Simulation summary

| Formula | Symmetry | Case | experiment | Method | Remark | Result |
|---|---|---|---|---|---|---|
| orthorhombic Pd4Ca2Ge3Si | C222 | - | - | DFT (r2SCAN) | - | a-axis lattice constant 5.942 Å; lattice parameter b 6.005 Å; unit cell dimension c 10.31 Å |
| CuNb2O6 | P-1 | - | - | DFT (r2SCAN) | not the ground state | a-axis lattice constant 3.850 Å; lattice parameter b 5.149 Å; unit cell dimension c 6.469 Å |
| tetragonal MoNb5 | P4/mmm | Ti-for-Nb substitution (site 1 of 3), 1 out of 20 | - | DFT (r2SCAN) | - | a-axis lattice constant 3.255 Å; unit cell dimension c 9.908 Å; mean distance between the dopant and its 8 nearest neighbours 2.843 Å; change in average atomic volume -0.187 % |
| Sc2O2ClBr | - | Te-for-Br substitution in a sheet, 1 out of 4 | - | hybrid DFT (HSE06) | - | a-axis lattice constant 3.538 Å; lattice parameter b 3.936 Å; out-of-plane distance between the outermost atoms 6.003 Å; mean distance between the dopant and its 2 nearest neighbours 2.936 Å; relative change in area per atom 0.454 % |
| rhombohedral CuCo3 | R-3m | - | - | DFT (r2SCAN) | - | a-axis lattice constant 2.479 Å; unit cell dimension c 24.70 Å; calculated density 9.108 g cm⁻³; average nearest-neighbor distance ⟨d_NN⟩ 2.470 Å; minimum interatomic distance 2.467 Å |
| tetradymite-type Sb2SeTe2 | R-3m | - | a = 4.178, c = 29.896 Å (rhombohedral tetradymite, 300 K, hexagonal setting, powder XRD) | r2SCAN+D3(BJ) | - | a-axis lattice constant 4.201 Å; unit cell dimension c 30.53 Å |
| CrFe3Sb4 | P-3m1 | Bi substituting for Sb (next to 3 Cr and 3 Fe), 1 in 16 | - | DFT (r2SCAN) | - | a-axis lattice constant 4.098 Å; unit cell dimension c 10.83 Å; mean distance between the dopant and its 6 nearest neighbours 2.833 Å; change in average atomic volume 0.087 % |
| monoclinic Hf3Sr2S8 | C2/m | Cl-for-S substitution (site 1 of 3), 1 out of 16 | - | DFT (r2SCAN) | - | a-axis lattice constant 14.31 Å; lattice parameter b 7.608 Å; unit cell dimension c 6.473 Å; mean distance between the dopant and its 4 nearest neighbours 2.857 Å; change in average atomic volume 0.206 % |
| tetragonal Ga2ScLa | P4/mmm | Li-for-Ga substitution, 5% Li doping | - | DFT (r2SCAN) | - | a-axis lattice constant 3.555 Å; unit cell dimension c 7.122 Å; mean distance between the dopant and its 13 nearest neighbours 3.208 Å; change in average atomic volume 0.239 % |
| monoclinic NbAlLu2O7 | Cm | - | - | hybrid DFT (HSE06) | - | a-axis lattice constant 6.644 Å; lattice parameter b 9.215 Å; unit cell dimension c 5.199 Å |
| TaMoCo4Pt2 | Amm2 | - | - | DFT-PBEsol | - | a-axis lattice constant 4.197 Å; lattice parameter b 5.374 Å; unit cell dimension c 8.965 Å |
| tetragonal calcium disilicide | - | - | a = 4.283, c = 13.52 Å (α-ThSi2 type, high-pressure high-temperature synthesised form, X-ray diffraction) | DFT (r2SCAN) | - | a-axis lattice constant 4.262 Å; unit cell dimension c 13.52 Å |
| ZrSiO4 | I41/amd | Y substituting for Zr, 1 in 8 | - | DFT (r2SCAN) | - | a-axis lattice constant 6.663 Å; unit cell dimension c 6.010 Å; mean distance between the dopant and its 8 nearest neighbours 2.311 Å; change in average atomic volume 1.560 % |
| tetragonal ZnBeGe2As4 | I-4 | - | - | hybrid DFT (HSE06) | - | a-axis lattice constant 5.538 Å; unit cell dimension c 11.06 Å; calculated density 5.084 g cm⁻³; average nearest-neighbor distance ⟨d_NN⟩ 2.337 Å; minimum interatomic distance 2.275 Å |
| orthorhombic Pb6S5Se | Pmmm | - | - | DFT (r2SCAN) | - | a-axis lattice constant 4.247 Å; lattice parameter b 6.013 Å; unit cell dimension c 12.75 Å |
| Ag3AsS4 | Pmn21 | - | a = 7.801, b = 6.973, c = 6.567 Å (diffraction, on the paper's own axes) | DFT (r2SCAN) | - | a-axis lattice constant 7.826 Å; lattice parameter b 6.977 Å; unit cell dimension c 6.626 Å |
| rhombohedral SiSbTe3 | R-3 | - | a = 7.167, c = 21.186 Å (single crystal, 293 K, single-crystal X-ray diffraction) | r2SCAN+D3(BJ) | - | a-axis lattice constant 7.199 Å; unit cell dimension c 21.63 Å; calculated density 5.465 g cm⁻³; average nearest-neighbor distance ⟨d_NN⟩ 2.592 Å; average interlayer distance d 7.211 Å |
| tetragonal PtPdCaGe2 | I-4m2 | - | - | DFT-PBEsol | - | a-axis lattice constant 4.291 Å; unit cell dimension c 10.06 Å |
| hexagonal FeTa3S6 | P6_322 | Co-for-Fe substitution, 1 out of 4 | - | DFT-PBEsol | - | a-axis lattice constant 5.662 Å; unit cell dimension c 11.45 Å; mean distance between the dopant and its 6 nearest neighbours 2.286 Å; change in average atomic volume 0.143 % |
| h-boron nitride | - | - | a = 2.51, c = 6.69 Å (hexagonal, graphite-like (B12)), density 2.26 g/cm³ (hexagonal, polycrystal, pyrolytic BN, zero porosity) | r2SCAN+rVV10 | - | a-axis lattice constant 2.502 Å; unit cell dimension c 6.461 Å; calculated density 2.352 g cm⁻³; average nearest-neighbor distance ⟨d_NN⟩ 1.445 Å; average interlayer distance d 3.231 Å |
| RbHgSbSe3 | P21/c | - | a = 7.758, b = 11.234, c = 8.849 Å (X-ray diffraction, on the paper's own axes) | hybrid DFT (HSE06) | - | a-axis lattice constant 8.004 Å; lattice parameter b 11.47 Å; unit cell dimension c 9.048 Å; calculated density 5.369 g cm⁻³; average nearest-neighbor distance ⟨d_NN⟩ 2.760 Å; β (conventional cell) 106.2 ° |
| monoclinic In3AsS3 | Cm | - | - | hybrid DFT (HSE06) | - | a-axis lattice constant 13.82 Å; lattice parameter b 4.084 Å; unit cell dimension c 7.166 Å; calculated density 4.300 g cm⁻³; average nearest-neighbor distance ⟨d_NN⟩ 2.470 Å; β (conventional cell) 100.1 ° |
| zinc telluride (ZnTe) | - | Cl-for-Te substitution, 12.5% Cl doping | - | DFT (r2SCAN) | - | a-axis lattice constant 6.103 Å; mean distance between the dopant and its 4 nearest neighbours 2.630 Å; change in average atomic volume -0.538 % |
| orthorhombic Cs2GeP2 | Ibam | Al-for-Ge substitution, 1 out of 6 | - | DFT (r2SCAN) | - | a-axis lattice constant 7.558 Å; lattice parameter b 14.36 Å; unit cell dimension c 6.391 Å; mean distance between the dopant and its 4 nearest neighbours 2.405 Å; change in average atomic volume 0.035 % |
| orthorhombic lanthanum tantalate | - | - | a = 3.946, b = 14.706, c = 5.664 Å (diffraction, on the paper's own axes) | DFT-PBEsol | - | a-axis lattice constant 3.941 Å; lattice parameter b 14.66 Å; unit cell dimension c 5.602 Å |
| rhombohedral AlIn5As6 | R3 | - | - | hybrid DFT (HSE06) | - | a-axis lattice constant 7.367 Å; unit cell dimension c 20.97 Å; calculated density 5.312 g cm⁻³; average nearest-neighbor distance ⟨d_NN⟩ 2.562 Å; mean separation ⟨d⟩ between arsenic and its 4 closest neighbors 2.612 Å |
| zinc-blende ZnS | F-43m | Mn substituting for Zn, 1 in 16 | - | hybrid DFT (HSE06) | - | a-axis lattice constant 5.439 Å; mean distance between the dopant and its 4 nearest neighbours 2.420 Å; change in average atomic volume 0.749 % |
| orthorhombic CrMg3N4 | Pmn2_1 | - | - | DFT (r2SCAN) | - | a-axis lattice constant 6.556 Å; lattice parameter b 5.678 Å; unit cell dimension c 5.147 Å |
| tetragonal InNi6Ta | P4/mmm | Co-for-Ni substitution (next to 2 In, 8 Ni and 2 Ta), 1 out of 24 | - | DFT (r2SCAN) | - | a-axis lattice constant 3.668 Å; unit cell dimension c 7.287 Å; mean distance between the dopant and its 12 nearest neighbours 2.584 Å; change in average atomic volume -0.080 % |
| rhombohedral potassium niobate | - | Lu-for-K substitution, 1 out of 7 | - | DFT (r2SCAN) | - | a-axis lattice constant 5.660 Å; unit cell dimension c 6.945 Å; change in average atomic volume -1.215 % |
| titanium dioxide-II | Pbcn | As-for-O substitution, 1 out of 32 | - | DFT (r2SCAN) | - | a-axis lattice constant 4.556 Å; lattice parameter b 5.608 Å; unit cell dimension c 4.971 Å; change in average atomic volume 3.454 % |
| Sr7Ca3 | C2/m | Sc substituting for Sr (site 3 of 4), 7.14% Sc | - | DFT (r2SCAN) | - | a-axis lattice constant 21.18 Å; lattice parameter b 5.813 Å; unit cell dimension c 8.333 Å; mean distance between the dopant and its 12 nearest neighbours 4.014 Å; change in average atomic volume -4.072 % |